First-principles data

r2SCAN predicts that MoH$_{2}$ [I4/mmm, #139] (on the lattice of TiH2) has a resistivity times mean free path, ρλ (mean over directions) of 5.833 10⁻¹⁶ Ω m², a resistivity times mean free path, ρλ (in the basal plane) of 5.637 10⁻¹⁶ Ω m², a resistivity times mean free path, ρλ (along c) of 6.268 10⁻¹⁶ Ω m², a Poisson's ratio (Hill average) of 0.312, a longitudinal speed of sound in a polycrystal of 6.658 km/s and a transverse speed of sound in a polycrystal of 3.477 km/s. r2SCAN gives B20 CoSi [P213] (at 1.5 GPa) a calculated band gap of 0.00 eV. PBEsol gives rock-salt HfN [Fm$\bar{3}$m, #225] a lattice constant a of 4.490 Å, a density of 14.12 g/cm³, a mean distance to the nearest neighbour of 2.245 Å and a mean distance from Hf to its 6 nearest neighbours of 2.245 Å. In experiments on HfN (Fm-3m), a = 4.52 Å (experimental value quoted from Structure Reports) and the density is 13.94 g/cm³ (fcc). MS2 predicts that cubic BAs [F$\bar{4}$3m, #216] (at 12 GPa) has a calculated smallest direct gap of 4.012 eV. When BAs (zinc blende, F-43m) at ambient pressure is measured, the smallest direct gap is 4.12 eV (300 K, spectroscopic ellipsometry). LDA predicts that NaZnSb [P4/nmm, #129] (+1% biaxial strain in the (001) plane) has a density of states within about 0.2 eV of the Fermi level of 0.096 states/eV per atom. PBE predicts that hcp Sc [P6$_{3}$/mmc, #194] (-4.5% uniaxial strain along [0001]) has a volume of 23.9 Å³/atom. Measurements on unstrained Sc (P63/mmc) find a volume of 24.97 Å³/atom (diffraction). GW (G0W0@PBE) predicts that ordered Mg$_{0.5}$Zn$_{0.5}$O [P$\bar{6}$m2, #187] (-2% biaxial strain in the (0001) plane) has a calculated band gap of 3.24 eV. When Mg0.5Zn0.5O (alloy, P63mc) is measured, the band gap is 4.5 eV (film). PET-OMAD-S (machine-learned potential) predicts that SrCaW$_{2}$O$_{8}$ [I$\bar{4}$, #82] has a shear modulus (Hill average) of 31.46 GPa, a Young's modulus (Hill average) of 82.81 GPa, a highest zone-centre vibration of the computed cell of 904.4 cm⁻¹, an energy of mixing from CaWO4 and SrWO4 in the I41/a structure of 7.325 meV/atom, a Poisson's ratio (Hill average) of 0.316 and a longitudinal speed of sound in a polycrystal of 4.299 km/s.